First-principles data

| Formula | Space group | System | Functional | Remark | Result | experiment |
|---|---|---|---|---|---|---|
| RuSbO4 | I41md | gap: own, wavelength: 248, period: 100, width: 30, height: 150 | Meep, on r²SCAN | - | ER of the wire-grid polarizer (WGP) at 248 nm 14.4 dB; WGP transmittance at 248 nm 60 % | - |
| CaBi₃O₆ | R3̄ | - | r²SCAN+rVV10 | - | ΔR between polarizations at 633 nm 5 points | - |
| Mn₄C | Pm3̄m | - | DFT (r2SCAN) | - | K_0 103 GPa | - |
| gallium vanadate | Cmcm | - | r²SCAN+U | - | rigidity modulus 63 GPa; elastic modulus 160 GPa | - |
| Cu₂BeGeTe₄ | I4̄2m | - | DFT (r2SCAN) | - | net magnetization 0.0 μB per atom | - |
| KInCr₂O₈ | R3̄ | - | DFT (r2SCAN) | - | a-axis lattice thermal conductivity at 300 K (r2SCAN, phonon BTE) 1.77 W m⁻¹ K⁻¹; r2SCAN lattice thermal conductivity κ_L in the b direction at 300 K from the phonon Boltzmann equation 1.77 W m⁻¹ K⁻¹; κ_L along c at 300 K (r2SCAN-BTE) 0.82 W m⁻¹ K⁻¹; phonon mean free path at 50% cumulative lattice thermal conductivity at 300 K (BTE, r2SCAN) 10.0 nm; average LTC at 300 K excluding isotope scattering, from r2SCAN Boltzmann transport calculations 1.46 W m⁻¹ K⁻¹; fractional four-phonon contribution to the inverse lifetime of heat-carrying phonons at 300 K from Boltzmann transport theory at the r2SCAN level 22.9 % | - |
| CaSnO3 | Pnma | - | DFT (r2SCAN) | - | a-axis lattice thermal conductivity at 300 K (r2SCAN, phonon BTE) 6.58 W m⁻¹ K⁻¹; r2SCAN lattice thermal conductivity κ_L in the b direction at 300 K from the phonon Boltzmann equation 7.06 W m⁻¹ K⁻¹; κ_L along c at 300 K (r2SCAN-BTE) 6.94 W m⁻¹ K⁻¹; phonon mean free path at 50% cumulative lattice thermal conductivity at 300 K (BTE, r2SCAN) 33.8 nm; average LTC at 300 K excluding isotope scattering, from r2SCAN Boltzmann transport calculations 6.93 W m⁻¹ K⁻¹; fractional four-phonon contribution to the inverse lifetime of heat-carrying phonons at 300 K from Boltzmann transport theory at the r2SCAN level 12.8 % | thermal conductivity = 0.0333 W/(cm K) (ceramic, 338.6 K, sample density 5.08 g/cm3, water absorption 0.57%, longitudinal heat flow), thermal conductivity = 0.0302 W/(cm K) (ceramic, 317.9 K, sample density 5.08 g/cm3, water absorption 0.57%, longitudinal heat flow) |
| germanium diselenide | Fdd2 | - | HSE06+D3 | - | calculated E_g^dir 2.52 eV; calculated fundamental gap including spin–orbit effects 2.40 eV; D_calc 4.58 g/cm³; formation energy with respect to competing phases 20 meV/atom | GeSe2 (P21/c): band gap = 2.74 eV (at an unstated temperature); GeSe2 (amorphous): optical gap = 2.18 eV (298 K, Tauc gap), density = 4.16 g/cm³ (293 K) |
| Zr₂Se₃S₃ | Pm | gap: own, wavelength: 589, thickness: 500 | r²SCAN+rVV10 with independent particles and r²SCAN+rVV10's gap | - | spread in the absorption edge across light polarizations 0.38 eV; α at λ = 589 nm 9.69 per μm; photovoltaic efficiency limit for an absorber thickness of 500 nm 18.1 %; ε_∞ (IPA) 9.07 | - |
| PbGa2O4 | Ama2 | - | derived from first-order quasi-harmonic phonons in HSE06 (with r²SCAN's k-mesh correction) | - | HSE06 thermoelastic relaxation strength Δ at 300 K 3.03 parts per thousand | - |
| Sc2TeS2 | Immm | - | AMSET without the carriers' screening of phonons (r²SCAN's bands fitted to HSE06's, with spin-orbit coupling) | - | POP share of the total hole scattering rate at 600 K (pure crystal) 97 %; AMSET peak σS² along the most favorable axis divided by σS² along the least favorable axis at equal p-type doping and 600 K 13.7; AMSET best-axis power factor S²σ at optimal hole doping at 600 K 11.6 μW/(cm K²); AMSET electrical conductivity at 600 K for a hole concentration of 10¹⁹ cm⁻³ 64 S/cm; hole mobility at p = 10¹⁹ cm⁻³ and 600 K (AMSET) 40 cm²/(V s) | - |
| zinc telluride | F4̄3m | - | r²SCANh | - | calculated E_g^dir 2.34 eV; calculated fundamental gap including spin–orbit effects 2.06 eV; D_calc 5.61 g/cm³; formation energy with respect to competing phases -428 meV/atom | band gap = 2.2 eV (approximate), band gap = 2.25 eV (sphalerite, at Γ), density = 5.72 g/cm³ (cubic, 298 K) |
| MoTeSe | P3̄m1 | - | r²SCAN+rVV10 | - | phonon thermal conductivity κ_ph in the direction where it is highest, from the Boltzmann equation with r2SCAN at 300 K 31.75 W m⁻¹ K⁻¹ | - |
| LiSrTa2O6F | Imma | - | DFT (r2SCAN) | - | K_0 146 GPa | - |
| TiVTc₂ (1 1 1) | Fm3̄m | - | DFT (r2SCAN) | - | surface formation energy 3.2 J/m2 | - |
| Pr3Nb2N6 | I4/mmm | - | DFT (r2SCAN) | - | atomic volume 15 A^3/atom | - |
| Cr₂O(PO₄) | Pnma | - | r²SCAN+U | - | Debye velocity v_D 4.84 km s⁻¹; maximum sound velocity over all directions 9.06 km s⁻¹; minimum acoustic velocity v_min over all propagation directions 3.62 km s⁻¹; longitudinal acoustic impedance of the polycrystalline aggregate 32.7 MRayl; Cahill's glass limit of the phonon thermal conductivity at 300 K 1.42 W m⁻¹ K⁻¹ | - |
| zinc blende beryllium polonide | - | - | DFT (r2SCAN) | - | a-axis lattice thermal conductivity at 300 K (r2SCAN, phonon BTE) 48.73 W m⁻¹ K⁻¹; r2SCAN lattice thermal conductivity κ_L in the b direction at 300 K from the phonon Boltzmann equation 48.73 W m⁻¹ K⁻¹; κ_L along c at 300 K (r2SCAN-BTE) 48.73 W m⁻¹ K⁻¹; phonon mean free path at 50% cumulative lattice thermal conductivity at 300 K (BTE, r2SCAN) 151.4 nm; average LTC at 300 K excluding isotope scattering, from r2SCAN Boltzmann transport calculations 48.73 W m⁻¹ K⁻¹; fractional four-phonon contribution to the inverse lifetime of heat-carrying phonons at 300 K from Boltzmann transport theory at the r2SCAN level 12.0 % | - |
| Sr₃Al₃TaSi₂O₁₄ | P321 | - | r²SCANh | - | net magnetization 0.0 μB per atom | - |
| AlAsO3 | R-3 | - | r²SCAN+rVV10 | - | Debye velocity v_D 2.44 km s⁻¹; maximum sound velocity over all directions 8.37 km s⁻¹; minimum acoustic velocity v_min over all propagation directions 1.50 km s⁻¹; longitudinal acoustic impedance of the polycrystalline aggregate 20.9 MRayl; Cahill's glass limit of the phonon thermal conductivity at 300 K 1.04 W m⁻¹ K⁻¹ | - |
| Bi₄CdSe₇ | P2₁/m | - | hybrid DFT (HSE06) | - | calculated E_g^dir 1.39 eV | - |
| MgZn2Sb2 | P-3m1 | - | optB86b-vdW | - | D_calc 5.62 g/cm³; formation energy with respect to competing phases 17 meV/atom; DOS at E_F 0.18 per eV per atom | - |
| BaMn₂(PO₄)₂ | R3̄ | temperature: 300, mass of: Ba, mass: 40.0 | Boltzmann equation in r²SCAN+U, with Ba's mass set to 40 | without scattering by spins | b-axis lattice thermal conductivity κ_l at T = 300 K from Boltzmann transport theory in r2SCAN+U, with one element assigned a different mass 3.60 W m⁻¹ K⁻¹; κ_ph ∥ c (300 K, phonon BTE, r2SCAN+U, mass of one atomic species changed) 1.73 W m⁻¹ K⁻¹ | - |
| CuAl2-type diiron boride (2 1 1) | - | - | DFT (r2SCAN) | - | surface formation energy 2.6 J/m2 | - |
| Ti₃O₃N₂ | Cmcm | temperature: 300, grain: 20, mass of: Ti, mass: 91.2 | Boltzmann equation in the hybrid HSE06, with Ti's mass set to 91.2 | - | average lattice thermal conductivity at 300 K for a grain size of 20 nm (BTE, HSE06, atomic mass of one element changed) 3.71 W m⁻¹ K⁻¹ | - |
| HgP2 | P-3m1 | - | an optimally tuned hybrid (PBE-based) | - | tuned short-range Fock exchange fraction α 35.4 %; second central moment of the Wannier function used in the tuning procedure 4.29 Å² | - |
| wurtzite GaN | P63mc | - | hybrid DFT (HSE06) | - | atomic volume 11 A^3/atom | volume = 11.52 Å³/atom (diffraction) |
| BaTiNb₄O₁₃ | Cmcm | - | r²SCANh | - | calculated band gap E_g 3.5 eV | - |
| La₄P₃Se | Cmmm | - | DFT (r2SCAN) | - | phonon-limited resistivity at 300 K along the most conductive direction (r2SCAN, with any spin-orbit correction) 22.27 uOhm cm | - |
| Pd₂S₃ | Pmmn | - | HSE06, on the structure from r²SCAN+rVV10 | - | high-frequency dielectric constant (HSE06) 8.21 | - |
| α-MoSi2 | I4/mmm | (103) surface | DFT (r2SCAN) | - | work function 4.6 eV | MoSi2 (I4/mmm): work function = 4.5 eV |
| Rb₆Si₁₀O₂₃ (1 2 0) | Amm2 | - | DFT (r2SCAN) | - | surface formation energy 1.1 J/m2 | - |